Simulation summary

With r2SCAN+rVV10, we obtain for Si₅As₃H (P3̄m1) a calculated band gap of 0.68 eV.
Calculations on NaLuO2 (R-3m) with G0W0@r2SCAN yield a calculated minimum direct gap minus fundamental gap from G0W0, excluding exciton binding of 0.00 eV.
Calculations on Rb₃Cr₂H₉ (R3m) with the learned potential PET-OMATPES, at its own relaxed structure and not DFT's yield a volume after relaxation with a machine learning potential of 16.26 A^3/atom, a ML-potential energy of formation for structures optimised with the same potential of -0.235 eV/atom and a formation energy with respect to competing phases, with relaxations and energies from the same ML interatomic potential of 12 meV atom⁻¹.
Calculations on Tl₂GeS₃ (P1̄) with HSE06 hybrid DFT yield a calculated band gap of 2.19 eV. Experimentally, it has a band gap of 2.3 eV.
Calculations on Na₂RhTeO₆ (R3) with r2SCAN meta-GGA yield a ΔH_f of -1.37 eV/atom.
Calculations on TbNiSi₂ (Cmcm) with DFT (PBE) yield a bulk elastic modulus of 123 GPa.
Calculations on Rb₂BiCuCl₆ (Fm3̄m) with HSEsol yield a calculated band gap of 2.09 eV.
Calculations on CaN2 (Pa-3) with r2SCAN+rVV10 yield a density of 2.65 g/cm^3 and a cohesive energy per atom of 4.54 eV/atom.
With HSE06 hybrid DFT, we obtain for Cs₂HfO₃ (Cmcm) a calculated smallest valence-to-conduction band separation at the same k-point of 4.65 eV.
Calculations on Mn₂O₃ (manganese(III) oxide) (C2/m) with r2SCAN+U yield a ΔH_f of -1.93 eV/atom. Experiment gives Mn2O3 (phase not stated) a formation enthalpy of -971.1 kJ/mol (298 K).
With HSEsol, we obtain for Cs₂AlH₃ (Cmcm) a V/N of 26.2 A^3/atom.
With r2SCAN meta-GGA, we obtain for Na₂PuF₆ (P3̄) (remark: the magnetic order is undecided) a largest local moment of 3.52 μ_B, a magnetization of 0.42 T and an E(lowest non-FM order) − E(FM) of 0.0 meV per magnetic atom.
Calculations on Rh₃SnB (P4/mbm) with DFT (PBE) yield a magnetic moment of 0.00 μB/atom.
With r2SCAN meta-GGA, we obtain for CuFe₂(CN)₃ (Cmc2₁) a ΔH_f of 0.42 eV/atom.
With r2SCAN meta-GGA, we obtain for Na₄FeO₄ (sodium ferrate(IV)) (I4̄) a density of 2.75 g/cm^3 and a cohesive energy per atom of 3.77 eV/atom.
Calculations on Cr3P (Pm-3n) with DFT (PBE) yield a bulk elastic modulus of 263 GPa.
Calculations on UPdAs (P6₃/mmc) with the free ion's multiplets yield an effective magnetic moment of the free f ion at 300 K of 3.8 μ_B.
With DD-r2SCANH with spin-orbit coupling, we obtain for BiTaO₄ (bismuth tantalate) (C2/c) a difference between the lowest direct and fundamental band gaps (E_dir − E_g) in DD-r2SCANH of 0.21 eV.
With DFT (PBE), we obtain for CrPtSb (F-43m) a largest local moment of 3.18 μ_B, a magnetization of 0.62 T, an unsigned degree of spin polarisation at E_F of 71 % and an E(lowest non-FM order) − E(FM) of 62 meV per magnetic atom.
Calculations on Mg₂Zr₃F₁₅ (P2/m) with r2SCAN meta-GGA (remark: the magnetic order is undecided) yield a magnetic moment of 0.00 μB/atom.
With r2SCAN+D4, we obtain for SiH₃F (fluorosilane) (P2₁/c) a ΔH_f of -0.82 eV/atom.
With DFT (PBE), we obtain for Pt₆Cu₂B (Fm3̄m) a density of 16.78 g/cm^3, a formation energy with respect to competing phases of 21 meV atom⁻¹, a cohesive energy per atom of 5.31 eV/atom and a density of states at the Fermi level of 0.85 per eV per atom.
Calculations on Nb₄Fe₃ (P6/mmm) with r2SCAN meta-GGA yield a ΔH_f of -0.01 eV/atom.
Calculations on Mg₂TiO₃(TeO₃) (P3̄) with r2SCAN+rVV10 yield a bulk elastic modulus of 59 GPa.
With r2SCAN meta-GGA, we obtain for AuTiF5 (C2) a V/N of 15.3 A^3/atom.
Calculations on ScHBr2 (P63/mmc) with r2SCAN+rVV10 yield a magnetic moment of 0.00 μB/atom.
With r2SCAN meta-GGA, we obtain for CaYbHf₂O₆ (P2₁/m) a ΔH_f of -3.63 eV/atom.
With DFT (PBE), we obtain for Fe₆Co₃Sn₇ (R3̄m) a density of 8.42 g/cm^3, a formation energy with respect to competing phases of 10 meV atom⁻¹, a cohesive energy per atom of 4.19 eV/atom and a density of states at the Fermi level of 0.34 per eV per atom.
With r2SCAN meta-GGA, we obtain for CsCdBr3 (P63/mmc) a V/N of 35.3 A^3/atom. When CsCdBr3 (P63mc) is measured, the volume is 34.87 Å³/atom (293 K, diffraction).
Calculations on Na₇O₂I₃ (I4/mmm) with r2SCAN meta-GGA yield a magnetic moment of 0.00 μB/atom.
Calculations on LiAcZrO₄ (P4/nmm) with r2SCAN meta-GGA yield a V/N of 14.4 A^3/atom.
Calculations on Hf₂Re₃Ir (P6₃/mmc) with r2SCAN meta-GGA yield a magnetic moment of 0.00 μB/atom.